LDA gives B2 iron monosilicide ((110) biaxial strain, ε = +2%) (remark: without LO-TO splitting) an ω$_{max}$(Γ) of 355 1/cm. Experiment gives unstrained FeSi (cubic B20, P213) a highest zone-centre phonon of 454 cm⁻¹ (single crystal, 4 K, far-infrared reflectivity).
SevenNet-l3i5 (machine-learned potential) predicts that LaPdZn$_2$ (R3m, no. 160) has a C$_{44}$ of 11.97 GPa, a ν$_{VRH}$ of 0.397, a longitudinal sound speed in the polycrystalline material of 3.491 km/s, a transverse wave speed c$_T$ in a polycrystalline solid of 1.441 km/s and a Debye temperature from elastic constants of 175.5 K.
r²SCAN gives scandium sesquiselenide (C2/m, no. 12) a mean atomic volume of 24.2 Å^3/atom.
r²SCAN gives N$_6$RuW$_5$ (P$\bar{6}$m2, no. 187) a computed E$_{gap}$ of 0.00 eV.